## titanium tantalum carbide Ti2TaC (space group P6_3/mmc, hexagonal)
r²SCAN results
a: 2.997 Å
lattice parameter c: 14.69 Å
calculated density: 8.390 g/cm^3
mean NN distance: 2.329 Å
minimum first-shell distance around Ti: 2.106 Å
largest Ti–ligand distance in the first coordination shell: 2.106 Å

## C17H22B10 (space group P-1, triclinic)
HSE06+D3 results
a: 6.817 Å
cell parameter along the b axis: 11.69 Å
lattice parameter c: 12.68 Å
calculated density: 1.232 g/cm^3
mean NN distance: 1.165 Å
minimum first-shell distance around B: 1.176 Å
lab value: a = 6.971, b = 11.76, c = 12.98 Å (single crystal, 293 K, single-crystal X-ray diffraction, on the paper's own axes)

## AuCuIn2 (space group P3m1)
PBEsol results
a: 3.204 Å
lattice parameter c: 8.734 Å
calculated density: 10.48 g/cm^3
mean NN distance: 2.698 Å

## ordered Ge0.5Si0.5O2 (space group Cmmm, orthorhombic)
r²SCAN results
a: 6.045 Å
cell parameter along the b axis: 6.111 Å
lattice parameter c: 2.770 Å
calculated density: 5.345 g/cm^3
mean NN distance: 1.803 Å

## Sn5Ge10Pb (space group P3m1, trigonal), +1% isotropic strain within the (0001) plane
r²SCAN results
a: 4.301 Å
lattice parameter c: 28.07 Å
calculated density: 5.639 g/cm^3
mean NN distance: 2.573 Å
minimum first-shell distance around Ge: 2.445 Å
largest Ge–ligand distance in the first coordination shell: 2.756 Å

## BiNS2F6 (space group Cmmm)
HSE06+D3 results
a: 7.651 Å
cell parameter along the b axis: 7.772 Å
lattice parameter c: 6.222 Å
calculated density: 3.600 g/cm^3
mean NN distance: 1.839 Å
minimum first-shell distance around F: 1.989 Å

## Co-Ni compound Co4Ni5 (space group I4/mmm, tetragonal)
PBEsol results
a: 7.353 Å
lattice parameter c: 3.451 Å
calculated density: 9.420 g/cm^3
mean NN distance: 2.419 Å

## Zn3Mg3S4Se2 (space group P3m1, trigonal), -2% [1-100] uniaxial strain
HSE06 results
a: 3.934 Å
lattice parameter c: 19.62 Å
calculated density: 3.457 g/cm^3
mean NN distance: 2.398 Å
minimum first-shell distance around S: 2.344 Å
largest S–ligand distance in the first coordination shell: 2.457 Å

## Cu3SbS4 (space group P-43m, cubic), chemically ordered, P-42m
r²SCAN results
a: 5.373 Å

## rhombohedral barium bismuthate, -2% [0001] uniaxial strain
HSE06 results
a: 6.209 Å
lattice parameter c: 14.63 Å
calculated density: 8.041 g/cm^3
mean NN distance: 2.247 Å
minimum first-shell distance around Bi: 2.107 Å
largest Bi–ligand distance in the first coordination shell: 2.301 Å
lab value: unstrained BaBiO3 (R-3): a = 6.179, c = 15.039 Å (diffraction); unstrained BaBiO3 (orthorhombic): density = 7.88 g/cm³

## Al3BAs3Sb (space group Amm2, orthorhombic), -3% [001] uniaxial strain
HSE06 results
a: 3.963 Å
cell parameter along the b axis: 7.957 Å
lattice parameter c: 10.92 Å
calculated density: 4.228 g/cm^3
mean NN distance: 2.292 Å
minimum first-shell distance around Sb: 2.356 Å

## Ba5Sb2OSe (space group P4/mmm, tetragonal)
HSE06 results
a: 5.167 Å
lattice parameter c: 12.50 Å
calculated density: 5.100 g/cm^3
mean NN distance: 3.121 Å

## WC-type ZrSe
PBEsol results
a: 3.533 Å
lattice parameter c: 3.601 Å
calculated density: 7.261 g/cm^3
mean NN distance: 2.721 Å

## palladium platinum bismuth oxide PdPtBi2O8 (space group P2/m, monoclinic), -0.5% isotropic strain within the (100) plane
PBEsol results
remark: doubtful: the cell may not be fully relaxed
a: 4.820 Å
calculated density: 9.130 g/cm^3
mean NN distance: 2.026 Å
minimum first-shell distance around O: 1.965 Å
largest O–ligand distance in the first coordination shell: 2.397 Å

## Sn3VS7Se (space group P3m1, trigonal), -1% isotropic strain within the (0001) plane
rVV10 results
a: 3.650 Å
lattice parameter c: 23.37 Å
calculated density: 4.376 g/cm^3
mean NN distance: 2.574 Å
minimum first-shell distance around Sn: 2.596 Å
largest Sn–ligand distance in the first coordination shell: 2.705 Å

## ordered K0.6Li0.4NbO3 (space group P4/mbm, tetragonal)
HSE06 results
a: 12.62 Å
lattice parameter c: 3.963 Å
calculated density: 4.399 g/cm^3
mean NN distance: 2.076 Å
minimum first-shell distance around Li: 2.091 Å
largest Li–ligand distance in the first coordination shell: 2.232 Å
lab value: K0.6Li0.4NbO3 (tungsten bronze, P4bm): density = 4.3 g/cm³ (single crystal)

## Ni-Pt-Cu compound Ni4Pt5Cu (space group P4/mmm, tetragonal)
r²SCAN results
a: 2.720 Å
lattice parameter c: 17.83 Å
calculated density: 16.03 g/cm^3
mean NN distance: 2.615 Å

## TaYN2O (space group P4mm, tetragonal), at a pressure of 10 GPa
HSE06 results
a: 3.926 Å
lattice parameter c: 4.083 Å
calculated density: 8.280 g/cm^3
mean NN distance: 2.007 Å
minimum first-shell distance around O: 1.859 Å
largest O–ligand distance in the first coordination shell: 1.859 Å

## C5H10N10O2 (space group P-1, triclinic), at a pressure of 1 GPa
HSE06+D3 results
a: 7.027 Å
cell parameter along the b axis: 7.720 Å
lattice parameter c: 10.05 Å
calculated density: 1.544 g/cm^3
mean NN distance: 1.129 Å
minimum first-shell distance around H: 1.028 Å
lab value: C5H10N10O2 (P-1): a = 7.296, b = 7.97, c = 10.126 Å (single crystal, 100 K, single-crystal X-ray diffraction, on the paper's own axes)

## zirconium triselenide (space group Cmcm, orthorhombic), at a pressure of 3 GPa
r2SCAN+D3(BJ) results
a: 5.326 Å
cell parameter along the b axis: 18.43 Å
lattice parameter c: 3.712 Å
calculated density: 5.981 g/cm^3
mean NN distance: 2.536 Å
minimum first-shell distance around Zr: 2.717 Å

## C10H6Ga2F4N4 (space group C2/m, monoclinic)
HSE06+D3 results
a: 11.05 Å
cell parameter along the b axis: 9.582 Å
lattice parameter c: 6.084 Å
calculated density: 2.068 g/cm^3
mean NN distance: 1.308 Å
angle between the a and c axes of the conventional cell: 97.66 degrees

## scandium lithium silver telluride Sc2LiAgTe4 (space group Ima2, orthorhombic)
HSE06 results
a: 9.910 Å
cell parameter along the b axis: 9.894 Å
lattice parameter c: 8.701 Å
calculated density: 5.568 g/cm^3
mean NN distance: 2.819 Å

## PdNi7 (space group P-6m2)
PBEsol results
a: 4.990 Å
lattice parameter c: 4.086 Å
calculated density: 9.749 g/cm^3
mean NN distance: 2.466 Å

## Sc-Cr-W compound ScCrW4 (space group Cm, monoclinic)
r²SCAN results
a: 10.10 Å
cell parameter along the b axis: 3.130 Å
lattice parameter c: 6.339 Å
calculated density: 14.57 g/cm^3
mean NN distance: 2.658 Å
angle between the a and c axes of the conventional cell: 108.7 degrees